Na₃TeF [Pm-3m, no. 221] (biaxially strained by -2.4% in the (001) plane) was studied in r2SCAN meta-GGA (remark: without LO-TO splitting), where its top zone-centre optical mode equals 292 cm^-1. Within DFT-LDA, Ti₂VSi₃ [Amm2, no. 38] (under 12 GPa) is found to have a volume per atom of 12.5 Å³ per atom. Within r2SCAN meta-GGA, NaAlSTe [I2₁2₁2₁, no. 24] is found to have a ρ of 3.192 g cm⁻³, a ⟨dNN⟩ of 2.498 Å, an a-axis lattice constant of 6.448 Å, a b lattice parameter of 6.874 Å, a c lattice constant of 9.841 Å and an avg. distance from Na to its 4 NNs of 2.976 Å. ordered FeTaTe₀.₅Se₂.₅ [Pm, no. 6] was studied in rev-vdW-DF2 (remark: not the ground state; doubtful: it includes the strain energy of another functional's geometry), where its formation energy per atom equals -0.48 eV/atom. Within HSE06 hybrid DFT, ordered Sn₀.₂₅Si₀.₇₅ [Imm2, no. 44] (+1.6% uniaxial strain parallel to [001]) is found to have a volume per atom of 23.5 Å³ per atom. Within r2SCAN+D3(BJ), ordered W₀.₇₅Mo₀.₂₅S₀.₇₅Se₁.₂₅ [P3m1, no. 156] is found to have an a-axis lattice constant of 3.247 Å, a c lattice constant of 25.64 Å, a ρ of 8.076 g cm⁻³, a ⟨dNN⟩ of 2.467 Å, a minimum first-shell distance around W of 2.415 Å and a longest W–X distance (X = first-shell neighbor) of 2.525 Å. Within BEEF-vdW, Ga4NAs2Sb [I-4] is found to have a calculated band gap of 0.00 eV. CsCl-type RuSi [Pm-3m, no. 221] (-3.6% uniaxial strain parallel to [111]) was studied in DFT (PBEsol), where its volume per atom equals 12.2 Å³ per atom. Within r2SCAN meta-GGA, SrAc₂S₂H₄ [I4/mmm, no. 139] is found to have a volume per atom of 19.2 Å³ per atom. Within MS-B86bl, Co₇Ge [Fm-3m, no. 225] is found to have a volume per atom of 11.2 Å³ per atom. Zr₂NbCo₂ [Immm, no. 71] was studied in DFT (PBEsol), where its volume per atom equals 16.4 Å³ per atom. InGaAlN₃ [Cm, no. 8] (biaxially strained by -0.8% in the (010) plane) was studied in r2SCAN meta-GGA, where its calculated band gap equals 1.80 eV. ZrCuIn₂ [P4/mmm, no. 123] was studied in HSE06 hybrid DFT, where its DOS within ~0.2 eV of EF equals 0.272 states/eV per atom, its ⟨vF⟩ equals 7.488 10⁵ m/s, its isotropic shear modulus μ (Hill approximation) equals 58.02 GPa, its modulus of elasticity (Hill average) equals 145.3 GPa, its C11 equals 157.1 GPa and its C12 equals 66.02 GPa. Within MACE-MPA-0 (machine-learned potential), ZrTa2TiSi2 [Cm] is found to have an isotropic shear modulus μ (Hill approximation) of 91.67 GPa, a modulus of elasticity (Hill average) of 233.8 GPa, a Poisson's ratio from the Hill-averaged bulk and shear moduli of 0.275, a longitudinal sound speed in the polycrystalline material of 5.671 km s⁻¹, a transverse acoustic velocity vT in polycrystalline form of 3.158 km s⁻¹ and a θD from the mean sound velocity of 409.0 K. Within r2SCAN+D3(BJ)-ATM, V₂Al [Cmcm, no. 63] (+3% (010) biaxial strain, out-of-plane dimension fixed) is found to have a DOS within ~0.2 eV of EF of 0.885 states/eV per atom, an E_strained − E_unstrained of 27.24 meV per atom and an average of the two in-plane principal stresses (tension taken as positive) of 9.867 GPa. cubic antiperovskite Ca₃NSb (under 1.5 GPa) was studied in AM05, where its volume per atom equals 21.8 Å³ per atom. In experiments on Ca3NSb (Pm-3m) at ambient pressure, the volume is 22.87 Å³/atom (diffraction). TiZrGe [P4/nmm] was studied in HSE06 hybrid DFT (remark: doubtful: the average over energy may be far from the value at the Fermi level itself, and can even change the other way), where its DOS within ~0.2 eV of EF equals 0.594 states/eV per atom. Within SevenNet-l3i5+D3(BJ) (machine-learned potential), AgCd₂InS₄ [I-42m, no. 121] is found to have a volume per atom of 24.7 Å³ per atom. Fe₂CoGe [P4/mmm, no. 123] was studied in r2SCAN meta-GGA (remark: without LO-TO splitting), where its top zone-centre optical mode equals 279 cm^-1. Within DFT (PBEsol), Mo₂AlRh [Cmmm, no. 65] is found to have a Drude plasma energy ħω_p averaged over directions of 5.929 eV and a bulk resistivity × MFP, directional mean of 8.459 10⁻¹⁶ Ω m². Within MACE-MPA-0 (machine-learned potential), Nb₂AuC [R-3m, no. 166] is found to have a C44 of 56.95 GPa, a Poisson's ratio from the Hill-averaged bulk and shear moduli of 0.315, a longitudinal sound speed in the polycrystalline material of 4.409 km s⁻¹, a transverse acoustic velocity vT in polycrystalline form of 2.290 km s⁻¹ and a θD from the mean sound velocity of 308.2 K. AlB2-type CaSi2 [P6/mmm] (at 5 GPa) was studied in r2SCAN meta-GGA, where its a-axis lattice constant equals 3.979 Å, its c lattice constant equals 4.151 Å, its ρ equals 2.808 g cm⁻³, its ⟨dNN⟩ equals 2.564 Å, its minimum first-shell distance around Si equals 2.297 Å and its longest Si–X distance (X = first-shell neighbor) equals 2.297 Å. In experiments on CaSi2 (R-3m) at ambient pressure, the density is 2.5 g/cm³ (298 K). Within DFT (PBEsol), TiRu2 [Cmmm] is found to have a bulk elastic modulus of 245 GPa. Ti₈Hg [I4/mmm, no. 139] was studied in DFT (PBEsol), where its bulk elastic modulus equals 118 GPa. ordered Ga₀.₇₅Al₀.₂₅P₀.₂₅As₀.₇₅ [Amm2, no. 38] was studied in r2SCAN meta-GGA, where its lowest Γ-point phonon frequency excluding acoustic modes (imaginary reported as negative) equals 65.46 cm^-1. NaCaAs [F-43m] was studied in mBEEF, where its volume per atom equals 27.5 Å³ per atom. RbLiPtF₆ [P312, no. 149] was studied in HSE06 hybrid DFT, where its lowest Γ-point phonon frequency excluding acoustic modes (imaginary reported as negative) equals 59.01 cm^-1. ZrSeTe [P-3m1, no. 164] was studied in r2SCAN+rVV10, where its DOS within ~0.2 eV of EF equals 0.117 states/eV per atom. K₂LuInO₄ [P2/m, no. 10] was studied in r2SCAN meta-GGA, where its static dielectric constant κ equals 11.7. Within HSE06 hybrid DFT, Y₂Mn₂Ga [Cmmm, no. 65] is found to have a bulk elastic modulus of 89 GPa. Within PBEsol+D3, SnCl₃ [C2/m, no. 12] (under 4 GPa) (remark: doubtful: the cells may differ in a second way, such as a distortion that only some of them made, so their differences needn't come from the stated change; without LO-TO splitting) is found to have a top zone-centre optical mode of 361 cm^-1. Na₂Rh [Fm-3m, no. 225] (under 4 GPa) was studied in DFT-LDA, where its volume per atom equals 20.4 Å³ per atom.